tetragonal CN3NbZr3 (P4/mmm) by MACE-MPA-0 (machine-learned potential) => average volume per atom 12.0 Å3/atom
monoclinic C6H4Br2S (P21/c), pressure: 0.5 GPa by rVV10 => average volume per atom 13.5 Å3/atom; vs expt.: C6H4Br2S (P21/c) at ambient pressure: volume = 14.62 Å³/atom (173 K, diffraction)